DFT results

DFT-r2SCAN predicts that orthorhombic dimolybdenum carbide (Mo2C) (Pbcn, no. 60) has a lattice constant a of 4.730 Å, a cell parameter along the b axis of 6.061 Å and a lattice parameter c of 5.216 Å. Experimentally, it has a = 4.731 Å (powder XRD, on the paper's own axes).
B3LYP gives BeAlSiO4(OH) (P21/c) a lattice constant a of 4.659 Å, a cell parameter along the b axis of 14.439 Å, a lattice parameter c of 4.803 Å and a lattice angle β of 100.42 degrees. Experimentally, it has c = 4.633 Å (euclase, monoclinic, single crystal, 300 K, P21/a setting, single-crystal XRD, on the paper's own axes).
PBE+D3 gives alpha-zinc phosphide a lattice constant a of 7.990 Å and a lattice parameter c of 11.260 Å. Experiment gives Zn3P2 (P42/nmc) a = 8.113, c = 11.473 Å (tetragonal).
PBE0 gives chalcopyrite MgSiP2 (I-42d) a lattice constant a of 5.715 Å and a lattice parameter c of 10.173 Å. In the lab, MgSiP2 (I-42d) shows a = 5.721 Å (chalcopyrite, 298 K).
optB88-vdW predicts that tetragonal thorium oxyselenide (ThOSe) (P4/nmm, no. 129) has a lattice constant a of 4.044 Å and a lattice parameter c of 7.099 Å. Experiment gives it a = 4.04, c = 7.02 Å (PbFCl type).
SCAN predicts that CsB3O5 (P212121) has a lattice constant a of 6.235 Å, a cell parameter along the b axis of 8.497 Å and a lattice parameter c of 9.139 Å. Measurements on it find a = 6.213, b = 8.521, c = 9.17 Å (diffraction, on the paper's own axes).
RPBE predicts that monoclinic Re4Si7 (Cm, no. 8) has a lattice constant a of 23.366 Å, a cell parameter along the b axis of 3.170 Å, a lattice parameter c of 8.371 Å and a lattice angle β of 92.82 degrees.
r2SCAN+D4 predicts that B2 rhodium aluminide (Pm-3m, no. 221) has a lattice constant a of 2.968 Å. As measured, it has a = 2.98 Å (CsCl type).
rVV10 gives hexagonal tantalum disilicide a lattice constant a of 4.829 Å and a lattice parameter c of 6.621 Å. When it is measured, a = 4.773, c = 6.552 Å (CrSi2 type).
BLYP predicts that orthorhombic Sr2Si5N8 (Pmn21, no. 31) has a lattice constant a of 5.796 Å, a cell parameter along the b axis of 6.916 Å and a lattice parameter c of 9.477 Å.
r2SCAN+D4 gives monoclinic potassium lead chloride (KPb2Cl5) (P21/c, no. 14) (remark: it relaxed far from the starting structure) a lattice constant a of 8.833 Å, a cell parameter along the b axis of 7.927 Å, a lattice parameter c of 12.490 Å and a lattice angle β of 89.99 degrees.
optB88-vdW gives tetragonal thulium nickel borocarbide (TmNi2B2C) (I4/mmm, no. 139) a lattice constant a of 3.495 Å and a lattice parameter c of 10.496 Å. In experiments on it, a = 3.494, c = 10.613 Å (298 K).
MS2 predicts that rock salt lithium iodide has a lattice constant a of 5.956 Å. In experiments on LiI (Fm-3m), a = 6 Å (rock salt, X-ray diffraction).
B3LYP predicts that chalcopyrite CuInS2 (I-42d) has a lattice constant a of 5.647 Å and a lattice parameter c of 11.360 Å. When it is measured, a = 5.51 Å (chalcopyrite).
DFT-r2SCAN predicts that double perovskite WCoBa2O6 has a lattice constant a of 8.104 Å. When WCoBa2O6 (Fm-3m) is measured, a = 8.103 Å (diffraction).
revTPSS gives chalcopyrite AgInSe2 (I-42d) a lattice constant a of 6.142 Å and a lattice parameter c of 11.888 Å. Experimentally, it has a = 6.09, c = 11.69 Å (experiment).
DFT-r2SCAN gives cubic tetraiodosilane (SiI4) (Pa-3, no. 205) a lattice constant a of 12.305 Å. In the lab, it shows a = 12.01 Å (cubic).
DFT-HSE06 gives cubic Laves phase Fe2Lu a lattice constant a of 7.463 Å. Measurements on it find a = 7.222 Å (C15 Cu2Mg type).
DFT-r2SCAN predicts that monoclinic tungsten tetrachloride (WCl4) (C2/m, no. 12) has a lattice constant a of 12.195 Å, a cell parameter along the b axis of 6.461 Å, a lattice parameter c of 8.294 Å and a lattice angle β of 130.82 degrees. When it is measured, a = 11.782, b = 6.475, c = 8.062 Å (single crystal, single-crystal X-ray diffraction, on the paper's own axes).
DFT-HSE06 gives CeCo3B2 (P6/mmm) a lattice constant a of 5.234 Å and a lattice parameter c of 2.948 Å. As measured, it has a = 5.061, c = 3.038 Å (diffraction).
RPBE predicts that BaEr2CuO5 (Pnma) has a lattice constant a of 12.264 Å, a cell parameter along the b axis of 5.713 Å and a lattice parameter c of 7.283 Å. Experimentally, BaEr2CuO5 (Pnma) has a = 12.12, b = 5.613, c = 7.093 Å (diffraction, on the paper's own axes).
DFT-HSE06 predicts that tetragonal Sn2Rh (I4/mcm, no. 140) has a lattice constant a of 6.445 Å and a lattice parameter c of 5.604 Å. As measured, it has a = 6.411, c = 5.654 Å (CuAl2 type).
r2SCAN+rVV10 gives cubic rubidium calcium fluoride (RbCaF3) (Pm-3m, no. 221) a lattice constant a of 4.426 Å. In experiments on it, a = 4.452 Å.
rVV10 predicts that orthorhombic ZrLa2S5 (Pnma, no. 62) has a lattice constant a of 11.652 Å, a cell parameter along the b axis of 8.277 Å and a lattice parameter c of 7.493 Å. Experiment gives it a = 11.478, b = 8.201, c = 7.38 Å (100 K, diffraction, on the paper's own axes).